First-principles data

HISS predicts that orthorhombic Ba3Y (Cmmm, orthorhombic) has a volume of 54.8 Å³ per atom.
SevenNet-l3i5 (machine-learned potential) gives monoclinic Cu2Au2SnPbO4 (C2, monoclinic) a volume of 15.8 Å³ per atom.
EAM (force field) predicts that ZrPtAl (P63/mmc) has a volume of 18.8 Å³ per atom.
SevenNet-l3i5 (machine-learned potential) gives orthorhombic ScCoC2 (Amm2, orthorhombic) a volume of 10.6 Å³ per atom.
HSE06 hybrid DFT gives rhombohedral Ga4AlP2As3 (R3m, rhombohedral) ((0001) biaxial strain, ε = -1.5%) a volume of 21.4 Å³ per atom.
r²SCAN+D3(BJ) gives BaIn2Sb (P4mm) a volume of 33.2 Å³ per atom.
WC predicts that trigonal InAl2N3 (P3m1, trigonal) (uniaxially strained by +1% along [0001]) has a volume of 12.2 Å³ per atom.
DFT (PBEsol) predicts that Ba2ZrTiO6 (Fm-3m) (-0.75% uniaxial strain along [111]) has a volume of 13.4 Å³ per atom.
optPBE-vdW gives AuAgPb4 (P4/mmm) a volume of 29.7 Å³ per atom.
N12 predicts that MgZnS2 (R-3m) has a volume of 22.2 Å³ per atom.
DFT (PBEsol) gives monoclinic Pd2B (C2/m, monoclinic) a volume of 11.7 Å³ per atom. In the lab, Pd2B (Pnnm) shows a volume of 12.47 Å³/atom (diffraction).
optB88-vdW gives trigonal In6P5Sb (P3m1, trigonal) a volume of 28.3 Å³ per atom.
HISS predicts that orthorhombic Cu2CdHfS2Se2 (Fmm2, orthorhombic) has a volume of 23.0 Å³ per atom.
GFN1-xTB (tight binding) predicts that orthorhombic In2AlBP4 (Amm2, orthorhombic) has a volume of 21.4 Å³ per atom.
GFN1-xTB (tight binding) gives trigonal Si5C (P3m1, trigonal) (at 2 gigapascals) a volume of 17.9 Å³ per atom.
rev-vdW-DF2 predicts that trigonal HfPtS4 (P-3m1, trigonal) has a volume of 20.6 Å³ per atom.
HSE06 hybrid DFT gives orthorhombic Si2SnGe (Fmm2, orthorhombic) a volume of 25.4 Å³ per atom.
HISS gives monoclinic AgMnO2 (C2/m, monoclinic) ((100) biaxial strain, ε = -2%) (remark: not the ground state) a volume of 12.4 Å³ per atom.
HSE06 hybrid DFT gives Ge4RuP4 (P1) a volume of 18.0 Å³ per atom.
r²SCAN+D3(BJ)+SOC predicts that orthorhombic Ba4BiAsO8 (Cmmm, orthorhombic) (uniaxially strained by -0.75% along [100]) has a volume of 16.5 Å³ per atom.
r²SCAN+rVV10 gives tetragonal Ag2HgSnTe4 (I-42m, tetragonal) a volume of 33.3 Å³ per atom.
DFT (PBEsol) predicts that tetragonal InAlP2 (P-4m2, tetragonal) (at 0.5 gigapascals) has a volume of 22.6 Å³ per atom.
r2SCAN meta-GGA gives YVO4 (I41/amd) (+1.5% uniaxial strain along [001]) a volume of 13.4 Å³ per atom. In the lab, unstrained YVO4 (I41/amd) shows a volume of 13.28 Å³/atom (diffraction).
TM predicts that orthorhombic Cs2PtI2Br2 (Pmm2, orthorhombic) has a volume of 44.6 Å³ per atom.
HSE06 hybrid DFT gives monoclinic Ta2Li (P21/m, monoclinic) (at 5 gigapascals) a volume of 16.8 Å³ per atom.
Hartree-Fock gives monoclinic Mg2ZnO3 (C2/m, monoclinic) a volume of 9.4 Å³ per atom.
DFT (PBEsol) predicts that monoclinic LaAlSeS (Pm, monoclinic) has a volume of 22.9 Å³ per atom.
r2SCAN meta-GGA gives ScInSSe (R3m) a volume of 24.5 Å³ per atom.
HSE06 hybrid DFT predicts that VMo (Fd-3m) has a volume of 14.1 Å³ per atom.
r2SCAN meta-GGA gives monoclinic YSbV2O8 (P2, monoclinic) a volume of 14.7 Å³ per atom.
rVV10 predicts that monoclinic TeOBr2I2 (C2/m, monoclinic) has a volume of 31.1 Å³ per atom.
GFN1-xTB (tight binding) gives SiSn (P-6m2) (at 0.5 GPa) a volume of 27.1 Å³ per atom.